{"formula": "Rh2BeSi", "sg": "P21", "xc": "r²SCAN", "net moment [μB per atom]": 0.00}
{"formula": "TiNiSi-type LaPtSn", "sg": "Pnma", "xc": "r2SCAN+rVV10", "volume [Å³ per atom]": 23.8, "measured": "volume 23.63 Å³/atom (diffraction)"}
{"formula": "SnS, doped with 10^18.6 cm⁻³ Na, grown at 300 °C with anion share 1", "xc": "HSE (33% exact exchange)", "acceptor level [eV]": 0.00140}
{"formula": "PbCuBS3", "sg": "P213", "xc": "r2SCAN+rVV10", "density-of-states mass of the electrons [mₑ]": 0.80, "electron mass in the lightest direction [mₑ]": 0.86, "electron mass in the heaviest direction [mₑ]": 0.86, "electrons' distance to the next band at their edge [eV]": 0.62, "density-of-states mass of the holes [mₑ]": 5.88, "hole mass in the lightest direction [mₑ]": 2.49}